{"compound": "WSTe", "space_group": "P63mc", "system": "sheet, 2 layers", "method": "r²SCAN+rVV10", "remark": "doubtful", "CBM depth below vacuum [eV]": 3.1}
{"compound": "(11-20) InGa₂Al₂Sb₅ surface", "space_group": "No. 160", "system": "4.5 Å thick layer", "method": "DFT (PBE)", "avg. NN distance rNN [Å]": 2.664, "extent of the slab's atomic coordinates along the surface normal [Å]": 3.163, "smallest interatomic separation [Å]": 2.639}
{"compound": "CdMg₅Te₆", "space_group": "No. 5", "system": "substitutional aluminum on the magnesium site (site 3 of 3), substitution level 1/15", "method": "r²SCAN+D3(BJ)", "remark": "doubtful: it includes the strain energy of another functional's geometry", "substitution energy [eV]": 1.8}
{"compound": "cubic BaTiO₃", "method": "DFT (PBE)", "mean atomic volume [A^3/atom]": 13, "observed": "volume 12.86 Å³/atom (diffraction)"}
{"compound": "(110) L10 TiGa surface", "system": "15.7 Å thick layer", "method": "DFT (PBEsol)", "avg. NN distance rNN [Å]": 2.765, "extent of the slab's atomic coordinates along the surface normal [Å]": 13.91, "smallest interatomic separation [Å]": 2.734}
{"compound": "luzonite-type InGa3P4", "space_group": "P-43m", "method": "DFT (PBE)", "computed widest DOS gap near the Fermi level EF [eV]": 1.053, "computed ε(lowest unoccupied) − ε(highest occupied) [eV]": 1.053}
{"compound": "Ga2NP", "space_group": "P3m1", "method": "WC", "density of electronic states g(E) within roughly 0.4 eV on either side of the Fermi level [states/eV per atom]": 0.076}
{"compound": "ordered W₀.₇₅Mo₀.₂₅Si₂", "space_group": "No. 10", "system": "neutral tungsten monovacancy (site 1 of 2), relative to the pure elements, supercell of 24 atoms", "method": "r2SCAN meta-GGA", "ΔEf [eV]": 3.5}
{"compound": "δ-TiH2", "space_group": "Fm-3m", "system": "W substituting for Ti, 1 in 16", "method": "WC", "density of electronic states g(E) within roughly 0.4 eV on either side of the Fermi level [states/eV per atom]": 0.454}
{"compound": "tetragonal ZnF₂", "system": "substitutional gold on the zinc site, substitution level 1/8", "method": "DFT (PBEsol)", "cell spin magnetic moment [μB]": 1, "maximum spin magnetic moment on a single atom [μB]": 0.626}
{"compound": "TiCrC2", "space_group": "R-3m", "system": "neutral Ti vacancy, 28-atom cell", "method": "DFT (PBEsol)", "average displacement of first-nearest-neighbor atoms away from the defect site [Å]": -0.023, "largest displacement of a host atom [Å]": 0.176}
{"compound": "orthorhombic ZrRuP", "system": "substitutional oxygen on the phosphorus site, doped with 25% oxygen", "method": "r2SCAN meta-GGA", "density of electronic states g(E) within roughly 0.4 eV on either side of the Fermi level [states/eV per atom]": 0.574}